{"compound": "NbLu3O7", "space_group": "Cmcm", "system": "same cell size and shape as La3NbO7", "method": "r2SCAN meta-GGA", "calculated E_gap [eV]": 3.08, "experimental value": "unstrained NbLu3O7 (alloy, Fm-3m): band gap 3.8 eV (absorption edge in optical transmission)"}
{"compound": "CsLiTeBr6", "space_group": "P312", "method": "evGW0@PBEsol", "calculated E_gap [eV]": 4.53}
{"compound": "Al2InNAs2", "space_group": "P3m1", "method": "HISS", "calculated E_gap [eV]": 0.31}
{"compound": "MgHg3S2Se2", "space_group": "Cmm2", "method": "HSE06 hybrid DFT", "calculated E_gap [eV]": 0.99}
{"compound": "Y4AsP2Te", "space_group": "Cmmm", "method": "HSE06 hybrid DFT", "calculated E_gap [eV]": 0.00}
{"compound": "Ge3S2Se", "space_group": "Immm", "method": "rSCAN", "calculated E_gap [eV]": 0.00}
{"compound": "half-Heusler MgPtSb", "space_group": "F-43m", "method": "DFT-LDA", "calculated E_gap [eV]": 0.00}
{"compound": "VNbF6", "space_group": "I4/mmm", "system": "under biaxial strain of +1.5% in the (001) plane", "method": "r2SCAN meta-GGA", "calculated E_gap [eV]": 0.61}